Measurements on ZnSnP14 (Pnma) find a band gap of 1.6 eV. When ZnSnP14 (Pnma, #62) is calculated with r2SCAN meta-GGA, the calculated VBM–CBM gap is 1.43 eV.
When MAX-phase Zr2InN (sheared by +4.5% between the [0001] and [1-100] axes) is calculated with r2SCAN meta-GGA, the calculated VBM–CBM gap is 0.00 eV.